DFT results

ZnHgCd₂Se₄ [#8]
functional: LDA
computed Eg: 0.0 eV

PdPtSi₂ [#31], -1.2% uniaxial deformation along [100]
functional: SevenNet-0 (machine-learned potential)
strain energy per atom: 0.242 meV atom⁻¹
σ (uniaxial, tension positive): -0.427 GPa

La2FeAlO6 [P4/mmm]
functional: GGA-PBEsol
mass density: 6.981 g/cm³
mean NN distance: 2.041 Å
cell parameter a: 3.777 Å
lattice parameter c: 7.614 Å
mean distance between the iron site and the 6 closest atoms: 1.903 Å

AlGaAs₂ [#115]
functional: AM05
compression modulus: 70 GPa

MnZrSr₂O₆ [#123]
functional: HSE
remark: not the ground state
largest local spin magnetic moment μ_spin: 2.630 Bohr magnetons

cubic BZO [#221], +2% uniaxial deformation along [111]
functional: rigid-ion Morse (force field)
strain energy per atom: 3.913 meV atom⁻¹
σ (uniaxial, tension positive): 4.260 GPa

CaTiAsCl [Pmm2]
functional: revPBE
mean density of states in a window of roughly ±0.2 eV centred on EF: 0.523 states/eV per atom
⟨vF⟩: 2.571 10⁵ m/s
spin polarisation near the Fermi level: 86.43 %
largest local spin magnetic moment μ_spin: 1.710 Bohr magnetons

Zr₃HfO₈ [#38]
functional: MACE-MPA-0 (machine-learned potential)
E_f: -3.5 eV/atom

WTiSi2 [Pm], +1.6% uniaxial strain along [100], other dimensions held
functional: GGA-PBE
mean density of states in a window of roughly ±0.4 eV centred on EF: 0.565 states/eV per atom

Ti₂CaO₅ [#59], at 5 gigapascals
functional: GGA-PBE
distance from Ti to its farthest first-shell neighbor: 2.044 Å
volumetric strain: -8.140 %

Ta₂MgSrN₄ [#119]
functional: PET-OMat-S (machine-learned potential)
remark: without LO-TO splitting
ω_max(Γ): 678 1/cm

FeNi [#187]
functional: GGA-PBE
mean density of states in a window of roughly ±0.2 eV centred on EF: 0.902 states/eV per atom
⟨vF⟩: 3.231 10⁵ m/s
spin polarisation near the Fermi level: -42.32 %
largest local spin magnetic moment μ_spin: 2.384 Bohr magnetons
expt.: FeNi (alloy, Fm-3m): ordered moment = 2.6 μB (for Fe, neutron diffuse scattering)

alpha-quartz silicon dioxide, +1.2% uniaxial deformation along [0001]
functional: non-SCC DFTB (tight binding)
strain energy per atom: 0.391 meV atom⁻¹
σ (uniaxial, tension positive): 0.829 GPa

TaScCa₂O₆ [#38]
functional: GGA-PBE
mass density: 4.960 g/cm³
mean NN distance: 2.037 Å
cell parameter a: 8.091 Å
b: 5.691 Å
lattice parameter c: 5.847 Å
mean distance between the calcium site and the 12 closest atoms: 2.878 Å

Mo₄S₄SeTe₃ [#8]
functional: PBE+D3(BJ)
atomic volume: 20 Å^3/atom

tantalum phosphide (TaP) [#187], (0001) in-plane biaxial strain of +2.4%
functional: GGA-PBE
cell parameter a: 3.401 Å
lattice parameter c: 3.281 Å
mass density: 10.71 g/cm³
mean NN distance: 2.559 Å
minimum first-shell distance around P: 2.559 Å
distance from P to its farthest first-shell neighbor: 2.559 Å
expt.: unstrained TaP (I41md): density = 11.143 g/cm³ (X-ray)

Co2Pd [Immm]
functional: r²SCAN
total magnetic moment per atom: 1.4 μB/atom

W₂TeO₉ [#65]
functional: GGA-PBE
cell parameter a: 7.433 Å
b: 12.77 Å
lattice parameter c: 3.825 Å
mass density: 5.845 g/cm³
mean NN distance: 1.913 Å
minimum first-shell distance around Te: 1.913 Å

GaScN₂ [#166], (101̄0) in-plane biaxial strain of +1%
functional: GGA-PBE
atomic volume: 11 Å^3/atom

V₃CN₂ [#12]
functional: GFN1-xTB (tight binding)
VRH shear modulus G: 92.02 GPa
Hill-averaged Young's modulus: 237.5 GPa
VRH Poisson's ratio: 0.291
longitudinal wave speed cL in a polycrystal: 7.019 km s⁻¹
transverse elastic wave velocity in the polycrystal: 3.813 km s⁻¹
ΘD (elastic): 622.2 K

GeSi₂N₄ [#6], (001) in-plane biaxial strain of -1.5%
functional: GGA-PBEsol
atomic volume: 11 Å^3/atom

Pt₃Zn₂La [#65], +1.6% uniaxial deformation along [010]
functional: revPBE
remark: doubtful: the k-mesh, or the interpolation on it, may be too coarse
mean density of states in a window of roughly ±0.2 eV centred on EF: 0.520 states/eV per atom

palladium disulfide (PdS₂) [#205], using the PdSe₂ cell parameters
functional: optB88-vdW
mean density of states in a window of roughly ±0.4 eV centred on EF: 0.641 states/eV per atom

LiCsO [#63]
functional: HSE
computed direct gap Eg,dir: 2.840 eV

SrPbTi2O6 [P4/mmm], -3% uniaxial strain along [001], other dimensions held
functional: WC
remark: doubtful
average electron effective mass: 0.60 m_e

In₃Ni₄Si₃ [#6]
functional: LDA
E_f: -0.2 eV/atom

titanium mononitride (TiN), (001) in-plane biaxial strain of -1.5%
functional: PET-OMAD-S (machine-learned potential)
softest optical mode frequency at q = 0 (negative if unstable): 509.9 1/cm

SnPbGeTe₄, nanosheet
functional: HSE
remark: doubtful: this k-mesh is coarse for a metal
WF: 5.4 eV

t-barium tetrafluorostannate, (001) in-plane biaxial strain of -2.4%
functional: PET-OMat-S+D3(BJ) (machine-learned potential)
atomic volume: 17 Å^3/atom

double perovskite Cs2AgInBr6 [Fm-3m], at 3 GPa
functional: GGA-PBEsol
remark: without LO-TO splitting
ω_max(Γ): 205 1/cm

SnSi2O6 [C2]
functional: GGA-PBE
atomic volume: 15 Å^3/atom

HfSr₃F₁₀ [#47]
functional: SevenNet-0 (machine-learned potential)
remark: without LO-TO splitting
ω_max(Γ): 525 1/cm